* CsCl-type NH4Cl (P-43m, cubic): LAK cell parameter a 3.827 Å
* K2Mo3O10 (C2/c, monoclinic): PBE+U cell parameter a 14.381 Å, lattice parameter b 8.489 Å, c 8.842 Å, lattice angle β 98.66 °
* UB2 (P6/mmm, hexagonal): GGA-PBEsol heat of formation -0.6 eV atom⁻¹; vs expt.: formation enthalpy -161.6 kJ/mol (298 K)
* VCl3 (R-3, rhombohedral): B3LYP local spin moment on V 1.76 Bohr magnetons
* geikielite (MgTiO3): PBE+D3, under hydrostatic pressure compression modulus 168 GPa; vs expt.: bulk modulus 161 GPa (single crystal, high-pressure single-crystal X-ray diffraction)
* EuB6 (Pm-3m): GGA-PBEsol mean atomic volume 10 Å³/atom; vs expt.: volume 10.51 Å³/atom (diffraction)
* rock-salt LaP (Fm-3m, cubic): vdW-DF-cx heat of formation -1.6 eV atom⁻¹; vs expt.: formation enthalpy -72.2 kcal/mol (NaCl type)
* CuMnO2 (C2/m, monoclinic): GGA-PBEsol cell parameter a 5.515 Å, lattice parameter b 2.840 Å, c 5.859 Å, lattice angle β 103.76 °; vs expt.: a = 5.592, b = 2.883, c = 5.892 Å (on the paper's own axes)
* monoclinic Li2ZrO3: revPBE+D3 heat of formation -2.8 eV atom⁻¹; vs expt.: formation enthalpy -1760.2 kJ/mol (298.15 K)
* Ti2AlC MAX phase (P63/mmc): optB86b-vdW longitudinal wave velocity vl 8.57 km/s, transverse speed of sound 5.36 km/s, Debye temp. 733 K; vs expt.: longitudinal speed of sound 8500 m/s, or 8.5 km/s (211 MAX phase), transverse speed of sound 5.3 km/s (by ultrasonic pulse echo, on a polycrystal), Debye temperature 619 K (polycrystal, calorimetric, low-temperature heat capacity)
* α-La: BEEF-vdW C33 53.5 GPa, C44 14.0 GPa, C66 14.7 GPa
* AlCl3 (C2/m, monoclinic): MS2 heat of formation -1.7 eV atom⁻¹; vs expt.: formation enthalpy -704.3 kJ/mol (298.15 K, evaluated thermochemical table)
* NaSmP2S6 (P21/c, monoclinic): r²SCAN0 cell parameter a 11.708 Å, lattice parameter b 7.338 Å, c 11.108 Å, lattice angle β 111.69 °
* Tb4GaSbS9 (Aea2, orthorhombic): B3LYP (remark: 4f levels left out) calculated band gap Eg 3.5 eV; vs expt.: band gap 2.44 eV (orthorhombic)
* FeOCl (Pmmn, orthorhombic), at the r2SCAN+U+rVV10 geometry: G0W0@r²SCAN calculated band gap Eg 2.5 eV; vs expt.: band gap 1.9 eV
* cubic BaSnO3 (Pm-3m): rev-vdW-DF2 compression modulus 144 GPa; vs expt.: bulk modulus 146 GPa (cubic, ceramic)